First-principles data

At the GGA-PBE level, Al1 As3 Ga2 (P3m1, trigonal) shows a shear modulus (VRH average) of 39.99 GPa, an E_VRH of 99.44 GPa, an elastic tensor component C11 of 125.1 GPa, an elastic tensor component C12 of 38.70 GPa and an elastic tensor component C13 of 30.38 GPa.

According to HSE06@PBE, a sheet of Bi2Se2Te (+1% biaxial strain in its plane) has a calculated VBM–CBM gap of 1.53 eV.

In the lab, unstrained SiC (4H, P63mc) shows an electronic permittivity of 6.56 (in the basal plane). According to GGA-PBEsol, 4H-carborundum (+2.4% uniaxial deformation along [11̄00]) has a frequency of the lowest Γ-point optical mode (negative values denote imaginary frequencies) of 186.2 cm-1 and an orientationally averaged electronic relative permittivity ε_r,∞ of 7.248.

At the DFT-LDA level, ε-Fe2N-type tungsten hemicarbide ((0001) biaxial strain, ε = +3%) shows a DOS within ~0.2 eV of E_F of 0.625 states/eV per atom.

Experimentally, MgO (Fm-3m) has a band gap of 7.77 eV (rocksalt, 300 K). At the GW (G0W0 from PBE) level, magnesium monoxide shows a calculated VBM–CBM gap of 7.21 eV.

According to revPBE, Bi1 In2 Pd2 (P3m1, trigonal) (in the unit cell of Ni₂In₂Bi) has a DOS within ~0.2 eV of E_F of 0.423 states/eV per atom.

At the r2SCAN+rVV10 level, Cu1 I2 Na1 (R3̄m, rhombohedral) shows a reciprocal of the direction-averaged inverse hole effective mass of 1.110 m₀.

At the GGA-PBEsol level, Hf2 I1 P1 Si2 (P4mm, tetragonal) shows an average volume per atom of 18.7 A^3/atom.

According to GGA-PBEsol, Ta6CN2 (C2/m) (+1.2% biaxial strain in the (001) plane) has an average volume per atom of 13.5 A^3/atom.

According to RPBE, Hf2N2S (P63/mmc) (-4.5% biaxial strain in the (0001) plane) has a reciprocal of the direction-averaged inverse hole effective mass of 0.432 m₀.

At the AM05+SOC level, simple cubic elemental bismuth (remark: doubtful) shows a ⟨v_F⟩ of 13.28 10⁵ m/s.

At the GGA-PBE level, Ca1 Cl1 N1 Sr1 (R3m, rhombohedral) (ε_biax = +3.6% in the (0001) plane, all other strains zero) shows a nearest-neighbor distance averaged over all atoms of 2.709 Å, a shortest N–neighbor distance in the first coordination shell of 2.560 Å and a distance from N to its farthest first-shell neighbor of 2.641 Å.

At the HSE06@PBE level, Ba1 Mg2 P2 (P3̄m1, trigonal) ((0001) biaxial strain, ε = +1.5%) shows a calculated VBM–CBM gap of 1.80 eV.

According to GGA-PBEsol, Al1 Ga1 N4 Sc2 (P3m1, trigonal) ((0001) biaxial strain, ε = -3%) has an average volume per atom of 12.1 A^3/atom.

At the GGA-PBEsol level, Hg1 Te4 Zn3 (Amm2, orthorhombic) (ordered, space group Imm2) shows a configurational energy (P4̄3m ordering taken as zero) of 4.179 meV/atom.

According to r2SCAN+rVV10, Co1 Fe4 (I4/mmm, tetragonal) has a DOS within ~0.2 eV of E_F of 0.385 states/eV per atom, a spin polarization around the Fermi energy of -39.14 % and a largest local magnetic moment (spin contribution) of 2.776 μ_B.

According to RPBE, In1 N5 Sc2 Y2 (R3m, rhombohedral) has a conduction-band effective mass of 0.34 m₀.

At the GGA-PBE level, C1 Si9 (I4̄m2, tetragonal) shows a shear modulus (VRH average) of 66.37 GPa, an E_VRH of 162.7 GPa, an elastic tensor component C11 of 186.9 GPa, an elastic tensor component C12 of 44.08 GPa, an elastic tensor component C13 of 63.87 GPa and an elastic tensor component C33 of 171.8 GPa.

At the GGA-PBEsol level, As4 Ba2 Fe2 O1 Ti2 (I4/mmm, tetragonal) (under +6.75% shear between [001] and [110]) shows a DOS within ~0.4 eV of E_F of 0.658 states/eV per atom, an energy relative to the unstrained structure of 12.47 meV/atom and a τ_shear of 3.115 GPa.

According to PBE+U, Cr4 K1 Mn3 O12 (Im3̄, cubic) has a formation enthalpy of -2.09 eV atom⁻¹.

Measurements on CdS (F-43m) at ambient pressure find a volume of 24.81 Å³/atom (diffraction). At the SevenNet-l3i5 (machine-learned potential) level, hawleyite (cadmium monosulfide) (pressure: 2 GPa) shows an average volume per atom of 25.3 A^3/atom.

According to SevenNet-0 (machine-learned potential), Ce2 O6 Sc1 Y1 (P3m1, trigonal) has an elastic tensor component C11 of 172.9 GPa, an elastic tensor component C12 of 148.3 GPa, an elastic tensor component C13 of 77.95 GPa, an elastic tensor component C33 of 121.4 GPa and an elastic tensor component C44 of 52.02 GPa.

At the GGA-PBEsol level, Co1 Cu2 Ni1 (P4mm, tetragonal) shows an average volume per atom of 10.9 A^3/atom.

In the lab, ZrO2 (cubic, Fm-3m) shows a bulk modulus of 239 GPa (film, nanostructure, nanocrystalline, 5-10 nm grains, stabilizer-free, derived from indentation, nanoindentation). At the LAK level, cubic zirconium(IV) oxide (Fm3̄m, cubic) shows a bulk elastic modulus of 246 GPa.